First-principles data

We ran WC on diamond-cubic germanium and found that its DOS near EF (about ±0.4 eV) is 0.035 states/eV per atom. We ran TPSS on CaCd2Sb2 (P-3m1) and found that its mean atomic volume is 29.0 Å³/atom. Experimentally, CaCd2Sb2 (P-3m1) has a volume of 28.44 Å³/atom (diffraction). We ran r²SCAN on TiMoN (I-4m2) and found that its DOS near EF (about ±0.2 eV) is 0.463 states/eV per atom. When Re3Ga (Pm-3n, no. 223) is calculated with PET-OMAD-S (machine-learned potential), the E_f is 0.22 eV per atom.